Computed values

At the r2SCAN+D3(BJ) level, GeAsSe [Pnna] (+3% uniaxial strain along [100]) shows a longest center-to-vertex distance in the Se coordination polyhedron of 2.383 Å and a mean ε_trans of -1.242 %. At the DFT (PBEsol) level, hexagonal Ag3C [P6322] shows a density of states within about 0.2 eV of the Fermi energy of 0.641 states/eV per atom. According to WC, orthorhombic In2STe2 [Imm2] has a V/N of 31.6 Å³ per atom. At the MACE-MPA-0 (machine-learned potential) level, tetragonal Ti2CrN3 [I4/mmm] shows a V/N of 9.2 Å³ per atom. At the DFT (PBEsol) level, cubic Cs2PbCrCl6 [Fm-3m] (spins ferromagnetic) shows a ΔE_f of -1.48 eV per atom. According to DFT-LDA, NbNi [Pmma] (+2.4% uniaxial strain along [001]) has a density of states within about 0.2 eV of the Fermi energy of 1.058 states/eV per atom and an average Fermi velocity of 3.031 10⁵ m/s. According to BEEF-vdW, tetragonal TiMnAg6 [P4/mmm] has a V/N of 18.4 Å³ per atom. At the MACE-MPA-0 (machine-learned potential) level, orthorhombic BaLaKS3 [Cmcm] (remark: without LO-TO splitting) shows a highest optical phonon frequency at Γ of 257 cm-1. At the DFT (PBEsol) level, rhombohedral Sc3Ag3VTe8 [R-3m] (at 6 GPa) shows a V/N of 24.0 Å³ per atom. At the DFT (PBEsol) level, tetragonal LuZn4 [I4/mmm] shows a bulk modulus B_0 of 85 GPa. At the MACE-MPA-0 (machine-learned potential) level, HgIn2PbI3Cl [P1] (Cm order with 37% unlike pairs) shows an energy difference ΔE with respect to the Cm arrangement having 42% dissimilar-atom pairs of -3.599 meV/atom. According to mBJ, orthorhombic ordered Al2Se2Te0.5S0.5 [Pmm2] (+3% biaxial strain in the (100) plane, other dimensions held) has a directionally averaged hole effective mass (harmonic mean) of 2.101 m_e. According to SevenNet-l3i5 (machine-learned potential), orthorhombic BaSnHf2O6 [Pmm2] has a ΔE_f of -2.94 eV per atom. According to SevenNet-0 (machine-learned potential), trigonal NbW3Se7Te [P3m1] (remark: doubtful: it includes the strain energy of another functional's geometry) has a ΔE_f of -0.61 eV per atom. According to HSE06 hybrid DFT, cubic NbIr2 [Fd-3m] has a calculated band-gap energy of 0.00 eV. According to r2SCAN meta-GGA, monoclinic TaNb2VO10 [Cm] (at 6 GPa) has a unit cell dimension a of 7.473 Å, a lattice constant b of 7.369 Å, a lattice parameter c of 6.944 Å, a calculated density of 5.535 g/cm^3, a mean distance to the closest neighbouring atom of 1.847 Å and a minimum first-shell coordination distance d_min of Nb of 1.885 Å. At the r2SCAN meta-GGA level, kesterite Cu2ZnGeS4 [I-4] (-2% uniaxial strain along [110]) shows a strong-absorption edge at α = 10 × 10⁴ cm⁻¹ of 1.842 eV, a power reflection coefficient at 589 nm of 29.83 %, a n at 589 nm of 3.091, an Im(ñ) at 589 nm of 0.940, a n at 193 nm of 2.778 and an Im(ñ) at 193 nm of 1.452. Experiment gives unstrained Cu2ZnGeS4 (I-4) a refractive index of 2.65 (at 886 nm, variable-angle spectroscopic ellipsometry). At the DFT (PBEsol) level, IrGa2Al6 [P-62m] (remark: without LO-TO splitting) shows a highest optical phonon frequency at Γ of 328 cm-1. At the DFT (PBEsol) level, cubic TaPt2 [Fd-3m] shows a bulk modulus B_0 of 283 GPa. According to HSE12, MnBAsO [Pmc21] (at 12 GPa) has a calculated band-gap energy of 0.00 eV. At the r2SCAN meta-GGA level, orthorhombic ordered TiCoSi0.5Ge0.5 [Pmc21] (Pmc21 order with 67% unlike pairs) shows a unit cell dimension a of 3.735 Å, a lattice constant b of 13.78 Å, a lattice parameter c of 6.147 Å, a calculated density of 6.600 g/cm^3 and a mean distance to the closest neighbouring atom of 2.392 Å. According to r2SCAN meta-GGA, hexagonal PtSi [P63/mmc] has a calculated density of 11.70 g/cm^3, a mean distance to the closest neighbouring atom of 2.521 Å, a unit cell dimension a of 3.717 Å, a lattice parameter c of 5.294 Å and a mean distance d_avg of the 6 nearest atoms from the Si site of 2.521 Å. In experiments on PtSi (Pnma), the density is 12.4 g/cm³ (300 K). According to r2SCAN+D3(BJ), C3H5N9 [P-1] (remark: doubtful) has a directionally averaged hole effective mass (harmonic mean) of 5.383 m_e. According to HSE06 hybrid DFT, tetragonal CaInAlSe4 [I-4] (+1% biaxial strain in the (100) plane) (remark: doubtful) has a directionally averaged hole effective mass (harmonic mean) of 1.288 m_e. At the DFT-LDA level, orthorhombic Mo4Co3Ir [Pmm2] shows a density of states within about 0.2 eV of the Fermi energy of 0.945 states/eV per atom. At the EAM (force field) level, trigonal Fe2Pt [P-3m1] shows a V/N of 11.8 Å³ per atom. According to r2SCAN meta-GGA, rhombohedral MgMn2C [R3m] has a bulk modulus B_0 of 108 GPa. According to SevenNet-0 (machine-learned potential), tetragonal Nb2Pd3Ag [P4mm] (remark: doubtful: the cell is unstable against strain in DFT) has a second-order elastic constant C11 of 168.5 GPa, a second-order elastic constant C12 of 183.1 GPa, a second-order elastic constant C13 of 147.3 GPa, a second-order elastic constant C33 of 201.5 GPa and a second-order elastic constant C44 of 50.70 GPa. At the TASK level, trigonal Hg3Zn3SSe5 [P3m1] shows an average electron effective mass of 0.11 m_e. According to HISS, monoclinic Sr2YScAg4Zn4 [C2/m] has a calculated band-gap energy of 0.00 eV. At the DFT-LDA level, triclinic SO2 [P1] shows a V/N of 13.4 Å³ per atom. Experimentally, SO2 (Aea2) has a volume of 18.45 Å³/atom (143 K, diffraction). According to WC, CoPdNiSi6 [P3m1] has a calculated band-gap energy of 0.00 eV.